DFT results

compound & symmetry & method & atomic volume [Å³/atom] & measured \\
\hline
Mg$_2$Ag$_5$In$_5$ & Pmmm & DFT (r2SCAN) & 23 & - \\
ZrRhGa & P63/mmc & DFT (r2SCAN) & 16 & - \\
MnSbS2 & P2/c & DFT (r2SCAN) & 21 & - \\
Y$_3$ScZn$_8$ & R3m & DFT (r2SCAN) & 18 & - \\
C$_{14}$H$_{14}$ClNO$_4$ & P$\bar{1}$ & r2SCAN+rVV10 & 9 & - \\
HfTiPd4Zn2 & P4/mmm & DFT (r2SCAN) & 15 & - \\
SrCuV2O7 & Pnma & DFT (r2SCAN) & 13 & volume 13.35 Å³/atom (diffraction) \\
Ca$_4$IrGa$_{12}$ & Im$\bar{3}$m & DFT (r2SCAN) & 19 & - \\